DFT results

LuPd3 (Pm-3m, no. 221) | SCAN | lattice constant a: 4.028 Å [experiment: a = 4.029 Å (diffraction)]
antifluorite Li2Te (Fm-3m, no. 225) | optB88-vdW | formation energy from the elements: -1.11 eV per atom [experiment: formation enthalpy = -1.2287 eV/atom (298.15 K)]
InSb-I | BEEF-vdW (remark: without LO-TO splitting) | top zone-centre optical mode: 161 cm^-1 [experiment: highest zone-centre phonon = 180 cm⁻¹ (zinc blende, Raman spectroscopy)]
roquesite (CuInS2) | PBE0 | mean atomic volume: 21.5 Å3/atom [experiment: volume = 21.22 Å³/atom (diffraction)]
tetragonal AuCl3Cs perovskite (I4/mmm, no. 139) | HSE06 | formation energy from the elements: -1.14 eV per atom
wolframite-type MgMoO4 | LDA | εs: 14.5 [experiment: MgMoO4 (C2/m): static permittivity = 7.07 (ceramic, at microwave frequency)]
Li2O6TeW (P2_1/c, no. 14) | HSE06+D3 | formation energy from the elements: -1.89 eV per atom
hcp Tc (P6_3/mmc, no. 194) | optB86b-vdW | G (polycrystalline average): 144 GPa | Young's modulus of a randomly oriented polycrystal: 374 GPa | effective isotropic Poisson ratio: 0.301 | elastic stiffness coefficient c11: 509 GPa | elastic stiffness coefficient c12: 238 GPa | elastic stiffness coefficient c13: 188 GPa [experiment: shear modulus = 123 GPa (hcp, polycrystal, 298 K), Young's modulus = 328 GPa (hcp, polycrystal, 78 K), Poisson's ratio = 0.316 (hcp, polycrystal, 78 K)]
As2EuIn2 (P6_3/mmc, no. 194) | r2SCANh | spin contribution to the Eu magnetic moment: 6.92 Bohr magnetons
GdNi (Cmcm, no. 63) | revPBE | mean atomic volume: 21.2 Å3/atom [experiment: volume = 20.62 Å³/atom (diffraction)]
CrAs (Pnma) | r2SCAN | K0: 103 GPa
D019 Al3La | BLYP | formation energy from the elements: -0.50 eV per atom [experiment: formation enthalpy = -176 kJ/mol (powder, direct calorimetry)]